According to PET-MAD-S 1.6 (machine-learned potential), NbVSi2 in Pmmm (remark: without LO-TO splitting) has a highest zone-center phonon frequency of 438 cm-1.
According to GGA-PBEsol, Fe2BiAsO6 in R3 (+2% biaxial strain in the (0001) plane) has a net magnetic moment of 0.60 μB/atom.
At the r²SCAN level, cristobalite-like BPO4 (-1% uniaxial strain along [110]) shows a volume of 10.4 Å³/atom. In the lab, unstrained BPO4 (I-4) shows a volume of 10.38 Å³/atom (diffraction).
According to GGA-PBE, Sn2GeSiO8 in Pmmm (+1.6% uniaxial strain along [100], other dimensions held) has a hole mass (harmonic mean over directions) of 1.647 m_e, an energy relative to the unstrained cell of 3.241 meV/atom and a uniaxial stress, positive in tension of 6.356 GPa.
According to PET-OMat-S (machine-learned potential), TaWAs2 in Pmm2 has a volume of 17.0 Å³/atom.
According to MACE-MPA-0 (machine-learned potential), TaWCSi in C2/m (+2.4% biaxial strain in the (001) plane, other dimensions held) has an energy relative to the unstrained cell of 25.22 meV/atom and a mean in-plane stress, positive in tension of 12.09 GPa.
At the GW (G0W0 from PBE) level, rock-salt CsCl in Fm-3m (at 2 GPa) shows a calculated smallest direct gap of 7.741 eV. In experiments on CsCl (CsCl type, Pm-3m) at ambient pressure, the band gap is 8.3 eV (mostly low-temperature values).
According to PET-OMat-S (machine-learned potential), MnPtPdNi in Pmmm has a bulk modulus of 155 GPa.
According to PBE+D4, In in I4/mmm (at 8 GPa) has a volume of 22.7 Å³/atom. Experimentally, In (I4/mmm) at ambient pressure has a volume of 26.02 Å³/atom (diffraction).
According to MACE-MPA-0 (machine-learned potential), SrCaO2 in R-3m (remark: without LO-TO splitting) has a highest zone-center phonon frequency of 429 cm-1.
According to AM05, wurtzite AlN in P63mc (-0.8% biaxial strain in the (0001) plane) has a lowest optical phonon at the zone centre (negative if imaginary) of 231.5 cm⁻¹.
According to PET-MAD-S 1.6+D3(BJ) (machine-learned potential), ilmenite-type LiTaO3 has a lowest optical phonon at the zone centre (negative if imaginary) of 110.8 cm⁻¹.
According to r²SCAN, Ta2Nb2CN3 in Cm (+3% uniaxial strain along [100]) has a volume of 11.0 Å³/atom.
At the MACE-MPA-0 (machine-learned potential) level, CuCNTe in R3m shows a shear modulus (Hill average) of 11.66 GPa, a Young's modulus (Hill average) of 31.82 GPa, an elastic constant C11 of 41.94 GPa, an elastic constant C12 of 25.77 GPa, an elastic constant C13 of 33.39 GPa and an elastic constant C33 of 129.7 GPa.
According to rVV10, InGaSSe in P-6m2 (remark: doubtful: the gap is so narrow that the bands may be inverted) has a mean electron effective mass of 0.07 m_e.
According to vdW-DF-cx, RhAgCuIn in Pmmm has a density of states within about 0.2 eV of the Fermi level of 0.234 states/eV per atom and a mean Fermi velocity of 6.857 10⁵ m/s.
According to GGA-PBEsol, a sheet of GeSe (+3% biaxial strain in its plane) has a mean distance to the nearest neighbour of 2.497 Å, a height between the outermost atoms of 2.586 Å, a shortest distance from Ge to its first shell of neighbours of 2.497 Å and a longest distance from Ge to its first shell of neighbours of 2.686 Å.
At the DFT-LDA level, CdI2-type FeBr2 in P-3m1 shows a density of states within about 0.2 eV of the Fermi level of 1.010 states/eV per atom, a mean Fermi velocity of 1.094 10⁵ m/s, a spin polarisation near the Fermi level of -100 % and a largest spin moment on one atom of 3.336 μB. In experiments on it, the ordered moment is 3.9 μB (for Fe).
At the GGA-PBEsol level, MnFe in Pm-3m shows a density of states within about 0.2 eV of the Fermi level of 1.137 states/eV per atom, a mean Fermi velocity of 3.124 10⁵ m/s, a spin polarisation near the Fermi level of 50.54 %, a shear modulus (Hill average) of 112.4 GPa, a Young's modulus (Hill average) of 294.4 GPa and an elastic constant C11 of 336.8 GPa.
According to GGA-PBEsol, Ca3PCl3 in Pm-3m has a volume of 25.3 Å³/atom. Experimentally, it has a volume of 26.22 Å³/atom (diffraction).
At the GFN1-xTB (tight binding) level, CoNiSi2 in P4/mmm (-3.6% biaxial strain in the (100) plane) shows a lowest optical phonon at the zone centre (negative if imaginary) of 45.86 cm⁻¹.
At the GGA-PBEsol level, a sheet of Hf2TiS6 shows a lattice constant a of 3.531 Å, a lattice constant b of 18.31 Å, a mean distance to the nearest neighbour of 2.467 Å, a height between the outermost atoms of 2.953 Å, a shortest distance from Ti to its first shell of neighbours of 2.421 Å and a longest distance from Ti to its first shell of neighbours of 2.441 Å.
At the PBE+U level, Rb2Mn2Sb2O7 in Imm2 shows a calculated gap between filled and empty bands at the mesh's k-points, which can be wider than the band gap (0 if under 0.1 eV) of 0.11 eV.
According to SevenNet-0 (machine-learned potential), TiNiCd in P-62m (remark: doubtful: it relaxed to a cell whose proportions differ from the given one's by over 8%; without LO-TO splitting) has a highest zone-center phonon frequency of 221 cm-1.
At the PET-OMAD-S+D3(BJ) (machine-learned potential) level, Cd2SeTe in P3m1 (+1.6% biaxial strain in the (0001) plane) shows an energy relative to the unstrained cell of 3.639 meV/atom and a mean in-plane stress, positive in tension of 1.197 GPa.
According to r²SCAN, SnAs2S4 in Pnma has a hole mass (harmonic mean over directions) of 1.495 m_e.
At the PET-OMat-S (machine-learned potential) level, CaMnN2 in P63/mmc (+0.5% biaxial strain in the (11-20) plane) shows an energy relative to the unstrained cell of 0.702 meV/atom and a mean in-plane stress, positive in tension of 2.096 GPa.
At the SevenNet-l3i5 (machine-learned potential) level, La2RuAlO6 in R-3 shows an elastic constant C44 of 39.65 GPa.
According to DFT-LDA, CoNiAl2 in P4/mmm (+2.4% biaxial strain in the (100) plane) (remark: without LO-TO splitting) has a highest zone-center phonon frequency of 373 cm-1.
At the r²SCAN level, Cs3RbLi2In2Br12 in R3m shows a hole mass (harmonic mean over directions) of 1.289 m_e.
According to PBE+D3, orthorhombic SiSe2 in Ibam has a volume of 28.6 Å³/atom. Measurements on SiSe2 (Ibam) find a volume of 28.28 Å³/atom (diffraction).
According to GGA-PBEsol, cubic perovskite RbPbBr3 has a bulk modulus of 21 GPa.